Computed values

crystal & space group & case & functional & remark & result & expt. \\
\hline
Rh & No. 225 & - & time-dependent r2SCAN & - & main peak of electron energy loss by TDDFT 33.8 eV & - \\
RbDyO$_{2}$ & No. 166 & (0001) facet & DFT (r2SCAN) & - & surface energy 0.6 J/m2 & - \\
MnFeAl$_{2}$ & No. 123 & - & DFT (r2SCAN) & - & largest atomic moment 3.16 μB; magnetisation 0.00 T; size of the spin polarisation at Fermi level 0.00 %; lead of parallel spins over the best other order -84 meV per magnetic atom & MnFeAl2 (alloy, Pm-3m): saturation moment per atom = 0.4725 μB (5 K, vibrating sample magnetometry) \\
DyPSe₄ & P-1 & (001)-oriented surface & DFT (r2SCAN) & - & surface energy 0.0 J/m2 & - \\
GaSiO3 & P-31m & - & r2SCAN+rVV10 & - & volume 11 Å³/atom & - \\
YCo$_{3}$ & No. 194 & non-spin-polarized & DFT (r2SCAN) & - & formation energy 0.1 eV/atom & - \\
Ti₂ZnB₂ & Cmmm & - & Meep, on r2SCAN & - & wire-grid extinction ratio at 365 nm 28.3 dB; wire-grid transmittance at 365 nm 65 % & - \\
CaSmGa$_{4}$ & No. 216 & - & isotropic Eliashberg theory in r2SCAN & - & superconducting temperature by isotropic Eliashberg theory 1.5 K & - \\
Zr$_{3}$Mn$_{2}$Ga$_{6}$ & No. 59 & - & DFT (r2SCAN) & - & share of the positive part of the expansion at 300 K that modes with a negative Grüneisen parameter cancel, by r2SCAN 0.00 %; mean linear thermal expansion at 300 K in the full quasi-harmonic approximation by r2SCAN 12.3 10⁻⁶/K & - \\
Sr2Ir2Zn & Immm & - & DFT (r2SCAN) & - & bulk modulus 81 GPa & - \\
CdAlSbSe & Pmn21 & temperature: 600, bands: hse06, carriers: holes, doping: 19 & AMSET without the carriers' screening of phonons (r2SCAN's bands fitted to HSE06's, with spin-orbit coupling) & - & Seebeck coefficient with 10¹⁹ holes per cm³ at 600 K by AMSET 333 μV/K; peak power factor with holes at 600 K by AMSET 10.5 μW/(cm K²); peak power factor with holes at 600 K by AMSET along the best axis 24.8 μW/(cm K²); ratio of the best axis's peak power factor with holes at 600 K by AMSET to the worst axis's at that doping 105.2; peak figure of merit with holes at 600 K for an assumed lattice 0.50 & - \\
Ag$_{7}$Te$_{2}$Br$_{3}$ & No. 36 & (111) facet & DFT (r2SCAN) & perhaps lowered by a distortion & surface energy 0.2 J/m2 & - \\
BaIn$_{2}$P$_{2}$ & No. 11 & - & r2SCAN+rVV10 & - & net magnetic moment 0.0 μB/atom & - \\
CaPb3Se4 & Cmmm & - & HSEsol & - & electronic permittivity 12.41; lowest optical vibration at Γ 40 cm⁻¹; highest vibration at Γ, with the longitudinal shift 204 cm⁻¹ & - \\
Nb$_{3}$Pd & No. 65 & - & DFT (r2SCAN) & - & net magnetic moment 0.0 μB/atom & - \\
Zr$_{2}$AgCd & No. 99 & - & DFT (r2SCAN) & - & shear modulus 36 GPa; Young's modulus 95 GPa & - \\